compound & space group & case & method & remark & calculated min. direct gap [eV] & measured \\
\hline
ScInAl$_2$N$_4$ & Pm & biaxially strained by +0.5% in the (100) plane & PBEsol & - & 2.206 & - \\
germanium(II) selenide (GeSe) & - & ultrathin sheet & r2SCAN+rVV10 & doubtful: the k-points may have missed a band edge, or a crossing of bands & 1.148 & - \\
In$_6$CrO$_{12}$ & R$\bar{3}$ & - & PBEsol+U & - & 1.100 & - \\
HfZr$_3$Se$_8$ & P$\bar{3}$m1 & biaxially strained by -0.8% in the (0001) plane & HSE06+D3(BJ)-ATM & doubtful: the step to a band edge, which was taken from another method's bands, may not hold here & 0.846 & - \\
Cd2SeTe & R3m & - & PBE+D3 & - & 0.252 & - \\
Cs$_2$FI & R$\bar{3}$m & - & PBE0@PBE & - & 5.293 & - \\
InGaAl2P4 & P-4m2 & - & PBE & - & 1.650 & - \\
Li$_2$TiWO$_6$ & R3 & under uniaxial strain of +2.4% in the [0001] direction, other dimensions fixed & PBEsol & - & 2.990 & - \\
SnGe$_3$Si$_2$N$_8$ & Pm & biaxially strained by +2.4% in the (001) plane & HSE06@PBE & - & 3.613 & - \\
GeSi5N8 & R-3m & at 3 GPa & GFN1-xTB (tight binding) & - & 2.315 & - \\
Mg2CdHgTe4 & Cm & +0.75% biaxial strain in the (001) plane & HSE06@PBE & - & 1.735 & - \\
SiZrO$_4$ & I$\bar{4}$m2 & - & PBE0@PBE & - & 5.964 & - \\
CO2 & P6222 & - & GW (G₀W₀@PBEsol) & - & 9.390 & - \\
SnBrI & - & ultrathin sheet, constrained to the PbBrI lattice & HSEsol & - & 3.275 & - \\
OsAl$_2$ & I4/mmm & biaxially strained by +1.6% in the (001) plane & HSE06+D3(BJ)+SOC & - & 1.823 & - \\
YAlTaNbO$_8$ & P2 & uniaxial strain ∥ [010]: -1% & PBE0@PBE & - & 6.230 & - \\
carborundum (SiC) & P$\bar{6}$m2 & under biaxial strain of +3.6% in the (0001) plane, other dimensions fixed & LDA & - & 1.400 & unstrained SiC (cubic, F-43m): smallest direct gap 6.0 eV (300 K) \\
Ga2AlN3 & P3m1 & +1.5% biaxial strain in the (0001) plane & HSE06@PBE & - & 3.479 & Ga2AlN3 (alloy, P63mc): band gap 4.09 eV (film, photoluminescence peak) \\
beta-trisilicon tetranitride & - & pressure: 3 GPa & PBEsol & - & 4.421 & Si3N4 (cubic spinel, Fd-3m) at ambient pressure: band gap 4.8 eV (powder, soft X-ray absorption and emission spectroscopy) \\
Sr2ZrTiO6 & I4/m & - & HSEsol & - & 4.207 & - \\
BaPbZr$_2$O$_6$ & Amm2 & - & HSEsol & - & 4.608 & - \\
Ca2FeH6 & Fm-3m & - & GW (G₀W₀@PBE) & - & 2.686 & - \\
SiGe & Pmna & -3% biaxial strain in the (001) plane, other dimensions held & HSE06 & - & 1.177 & - \\
Al$_3$As$_2$Sb & I$\bar{4}$m2 & under uniaxial strain of +1.5% in the [001] direction, other dimensions fixed & r2SCAN+D3(BJ) & - & 1.579 & - \\